Crystal; Space group; System; Functional; Remark; Result; lab value
Fe3MnB2 (iron manganese boride); Fmm2; -; HSE; -; heat of formation -0.09 eV/atom; -
Mo4CoSi (molybdenum cobalt silicide); I422; -; LAK; -; theoretical band gap 0.00 eV; -
V2Al; I4/mmm; -; MACE-MPA-0 (machine-learned potential); without LO-TO splitting; highest optical phonon frequency at Γ 342 1/cm; -
Y3ZnIn2Al3; P-62m; -; r²SCAN; -; volume 22.2 Å^3/atom; -
RaPdI6; R-3m; -; PET-MAD-S 1.6 (machine-learned potential); -; heat of formation -1.00 eV/atom; -
CdZn5S5Se; P3m1; -; HSEsol; -; volume 20.6 Å^3/atom; -
intermetallic Pt5Au; P4/mmm; +2.4% equibiaxial strain in (001); SevenNet-0 (machine-learned potential); -; min. optical phonon freq. at Γ (imag. as negative) 42.66 1/cm; -
RbIrS2 (rubidium iridium sulfide); R3m; -; r²SCAN; -; total (electronic + ionic) dielectric constant 9.5; -
half-Heusler LiZnAs; F-43m; +1% uniaxial strain along [110]; GGA-PBEsol; -; volume 17.0 Å^3/atom; -
CdPb2Zn2Se5 (cadmium lead zinc selenide); R3m; -; r²SCAN+SOC; doubtful: it includes the strain energy of another functional's geometry; heat of formation -0.58 eV/atom; -
orthorhombic Ga2Se3; Imm2; -; HSE; -; theoretical minimum direct energy gap 1.725 eV; Ga2Se3 (α, sphalerite, F-43m): smallest direct gap 2.1 eV
Sc3InO6 (scandium indium oxide); R-3; -; MACE-MPA-0 (machine-learned potential); -; heat of formation -3.16 eV/atom; -
GeSi4; C2/m; -; GGA-PBEsol; -; heat of formation 0.01 eV/atom; -
MgZn2O3 (magnesium zinc oxide); P-3m1; -; WC; -; theoretical band gap 1.83 eV; MgZn2O3 (alloy, P63mc): band gap 3.99 eV (film, optical transmission)
intermetallic W5Mo4; I4/mmm; ε_biax = -3% in the (100) plane, all other strains zero; r²SCAN; -; "mean density of states in a window of roughly ±0.2 eV centred on E_F 0.460 states/eV per atom; energy relative to the unstrained structure 68.68 meV atom⁻¹; mean in-plane stress (negative in compression) -24.83 GPa"; -
N3O2SSc6; C2/m; -; MACE-MPA-0 (machine-learned potential); -; "polycrystalline transverse sound velocity 5.425 km s⁻¹; θ_D from elastic constants 775.2 K"; -
Ge2SSe2Sn2Te; Cm; -; GGA-PBEsol; -; bulk modulus B_0 28 GPa; -
zinc-blende GeSi; -; -0.5% strain applied along the [110] axis; MS0; -; "energy relative to the unstrained structure 0.284 meV atom⁻¹; axial stress under uniaxial loading (tensile positive) -0.780 GPa"; -
Rb2VMnF6; Fm-3m; -; GGA-PBEsol; -; heat of formation -2.57 eV/atom; -
Ti2NbC (titanium niobium carbide); C2/m; -; optB88-vdW; doubtful: it includes the strain energy of another functional's geometry; heat of formation -0.49 eV/atom; -
Sc7InN8 (scandium indium nitride); Cmmm; -; r²SCAN+rVV10; -; theoretical minimum direct energy gap 0.802 eV; -
L10 IrMn; P4/mmm; applied [110]–[001] shear of +1.8%; r²SCAN; -; "average distance from each atom to its closest neighbor 2.626 angstrom; shortest Mn nearest-neighbour distance 2.626 angstrom; longest Mn–X distance (X = first-shell neighbor) 2.762 angstrom"; -
SrAgGaN; P4/nmm; on the lattice of SrCuGaN; HSE; -; theoretical band gap 0.00 eV; -
AgAuAl2O4 (silver gold aluminum oxide); P-3m1; 2/2 superlattice; GGA-PBEsol; -; bulk modulus B_0 181 GPa; -